Simulation summary

r2SCAN+rVV10 gives TiVCN in P4/mmm (remark: doubtful: it includes the strain energy of another functional's geometry) a heat of formation of -1.27 eV/atom.
DFT (PBEsol) gives a (001)-oriented surface of orthorhombic indium metal (In) in Cmce (film 10.1 angstroms in thickness) (remark: doubtful) a near-Fermi-level density of states (DOS, window half-width ≈ 0.2 eV) of 0.476 states/eV per atom.
r2SCAN meta-GGA gives the (11-20) surface of AlTaCSi in R3m (6.1 Å film) a work function Φ of 4.11 eV.
SevenNet-l3i5+D3(BJ) (machine-learned potential) gives a (100)-oriented surface of tetragonal bismuth oxyselenide (Bi<sub>2</sub>O<sub>2</sub>Se) in I4/mmm (film 5.8 angstroms in thickness) an E<sub>surf</sub> of 1.02 J/m2.
DFT-LDA gives orthorhombic BaSrTiSnO<sub>6</sub> in Pmm2 a G<sub>VRH</sub> of 98.30 GPa, a VRH-averaged elastic modulus E of 245.9 GPa, a highest Γ-point phonon frequency of the simulation cell of 786.9 1/cm, a Poisson's ratio (Voigt–Reuss–Hill average) of 0.251, a speed of sound (longitudinal, polycrystalline) of 6.785 km/s and a transverse sound velocity v<sub>t</sub> of the polycrystalline aggregate of 3.914 km/s.
RPBE predicts that cubic Mg<sub>4</sub>SnSiO<sub>8</sub> in F-43m (remark: doubtful: it includes the strain energy of another functional's geometry) has a heat of formation of -2.29 eV/atom.
PBE+D3 gives a neutral arsenic vacancy defect in rhombohedral Al<sub>2</sub>AsSb in R3m (cell size N<sub>atoms</sub> = 28) (remark: doubtful: the moment doesn't fit the electron count, so bands are partly filled on this k-mesh) a calculated energy separation between the highest filled and lowest empty states of 0.000 eV.
In experiments on GaLaO3 (R-3c), the volume is 11.91 Å³/atom (diffraction). DFT (PBE) predicts that rhombohedral GaLaO<sub>3</sub> in R-3c has a cell volume per atom of 12.2 Å³ per atom.
r2SCAN+D4 gives AlInGa2Zn2O8 in C2/m, no. 12 a B<sub>0</sub> of 188 GPa.
DFT (PBEsol) predicts that tetragonal FeCoPd(100) in I4mm (film 7.2 angstroms in thickness) has a total magnetic moment per atom of 1.73 Bohr magnetons per atom.
r2SCAN meta-GGA predicts that the neutral nitrogen self-interstitial in delta′-niobium(III) nitride (36-atom supercell, Nb-rich conditions) has a defect formation enthalpy ΔH<sub>f</sub> of 7.03 eV.
HSE06@PBE gives orthorhombic LiSi<sub>2</sub>N<sub>3</sub>(110) in Cmc2<sub>1</sub> (film 13.7 angstroms in thickness) a calculated minimum direct energy gap of 5.278 eV.